Simulation summary

crystal, space group, case, method, remark, result, measured
Fe5Al6, Immm, "(001) surface, 17.7 Å film", optB86b-vdW, -, work function 4.70 eV, -
ordered Ta0.125Nb0.875, I4/mmm, "(100) slab, film thickness 6.9 Å", r2SCAN+SOC, doubtful: it includes the strain energy of another functional's geometry, surface formation energy 2.28 J m⁻², -
FeBi2F8, C2/m, "(001) surface, 8.8 Å film", DFT (PBEsol), -, magnetic moment 0.36 μB per atom, -
Cu4AuHgSb2S8, Amm2, -, PET-OMat-S (machine-learned potential), -, volume 21.8 Å³/atom, -
ordered Ga0.75Al0.25Sb, C2221, "substitutional indium on the aluminum site (In_Al), 1 out of 4", DFT (r2SCAN), -, cell length a 12.34 Å; length of lattice vector b 12.33 Å; c 6.167 Å; average of the 4 shortest interatomic distances from the doping site 2.796 Å; change in average atomic volume 1.135 %, -
Co3Ti, I4/mmm, -, DFT (PBEsol), -, volume 11.4 Å³/atom, Co3Ti (Pm-3m): volume = 11.38 Å³/atom (diffraction)
TlMnSbI6, P312, -, hybrid DFT (HSE06), -, computed VBM–CBM gap 2.76 eV, -
ZrW2Cr3N6, P312, -, hybrid DFT (HSE06), doubtful, magnetic moment 0.15 μB per atom, -
PbTa2V2O11, R-3m, -, DFT (r2SCAN), -, strong-absorption onset (α = 10 μm⁻¹) 3.681 eV; reflectance (589 nm) 15.92 %; n at 589 nm 2.328; absorption index k at 589 nm 0.000; n at 193 nm 1.994; absorption index k at 193 nm 1.411, -
CdTlAsBr6, P312, "(11-20) slab, film thickness 3.5 Å", HISS+SOC, -, computed VBM–CBM gap 3.03 eV, -
Sc2TeSe, P63/mmc, "I substituting for Te, 1 in 8", hybrid DFT (HSE06), -, substitution energy E_sub 1.35 eV, -
SnZnSeTe, Cm, "neutral Te vacancy, 36-atom cell", vdW-DF3-opt2, -, computed E_LUMO − E_HOMO 0.138 eV, -
IrNiCuAl, F-43m, "(110) surface, 8.2 Å film", DFT (r2SCAN), -, computed VBM–CBM gap 0.00 eV, -
Au6Si, R-3, -, v2-sregTM, -, N(E) within ~0.4 eV of EF 0.282 states/eV per atom, -
PoSbBr, P3m1, -, DFT (LDA), without LO-TO splitting, ω_max(Γ) 172 cm⁻¹, -
RuNb2, P-3m1, "(10-10) slab, film thickness 15.6 Å", MS1, doubtful: it includes the strain energy of another functional's geometry, surface formation energy 2.77 J m⁻², -